Simulation summary

Hg2ZnTe3 (Imm2, orthorhombic), (010) face, d_slab = 20.6 Å by GGA-PBE -> ionization energy 4.97 eV
VPtNi (Pmmm, orthorhombic), (110) face, d_slab = 4.3 Å by GGA-PBE -> electron work function 4.71 eV
rutile titania, (100) face, d_slab = 11.6 Å by WC -> ionization energy 7.51 eV; vs experiment: TiO2 (P42/mnm): ionisation energy = 7.36 eV (single crystal, (001) face, photoelectron spectroscopy)
Al2InGa3Sb6 (P31m) by r2SCAN meta-GGA -> V/N 30.0 Å^3/atom
SbAsNb2O8 (Pm, monoclinic) by MACE-MPA-0+D3(BJ) (machine-learned potential) -> highest Γ-point phonon frequency of the simulation cell 850.4 cm^-1
MgCdHg3S5 (Imm2, orthorhombic), substitutional Ag impurity at the Hg site (site 3 of 3), doped with 16.7% silver by GGA-PBE (remark: doubtful) -> total spin magnetic moment of the cell 0.001 μB, largest local spin magnetic moment μ_spin 0.000 μB
Hf2ZrS6 (C2/m, monoclinic) by PBE+D3(BJ) (remark: without LO-TO splitting) -> maximum zone-center phonon frequency (no LO-TO splitting) 329 cm^-1
Cd2MnS3 (P3m1) by GGA-PBE (remark: not the ground state) -> Hill shear modulus 17.25 GPa, Young's modulus E in the Hill approximation 46.88 GPa, stiffness matrix element C11 84.16 GPa, stiffness matrix element C12 44.41 GPa
Lu2PBi (R-3m) by MACE-MPA-0 (machine-learned potential) -> stiffness matrix element C44 63.07 GPa, VRH Poisson's ratio 0.272, longitudinal sound speed in the polycrystalline material 3.512 km/s, v_t (polycrystal) 1.967 km/s, elastic Debye temperature θ_D 223.1 K
SnSi3Ge4 (P3m1, trigonal) by DFT-LDA -> density of states N(E) averaged over approximately E_F ± 0.4 eV 0.084 states/eV per atom
CuPt-ordered Ga2PAs by PBEsol+D3 -> formation energy -0.34 eV per atom
CuAu-ordered Ga2SbAs (P-4m2, tetragonal), substitutional P impurity at the As site, site fraction 1/8 by GGA-PBE (remark: doubtful: the cell isn't fully relaxed) -> computed ε(lowest unoccupied) − ε(highest occupied) 0.000 eV
hexagonal hafnium diboride by GGA-PBEsol -> density of states N(E) averaged over approximately E_F ± 0.2 eV 0.100 states/eV per atom
Sb2Ge3O9 (P6_3/m, hexagonal) by DFT-LDA -> V/N 14.1 Å^3/atom; vs experiment: volume = 14.83 Å³/atom (diffraction)
MnGe (manganese monogermanide) (P2_13, cubic), (001) face, d_slab = 9.5 Å by r2SCAN meta-GGA -> net spin moment 1.42 Bohr magnetons per atom
In5GaAs6 (Cm, monoclinic), (010) face, d_slab = 13.0 Å by r2SCAN meta-GGA -> E_vac − E_CBM 4.29 eV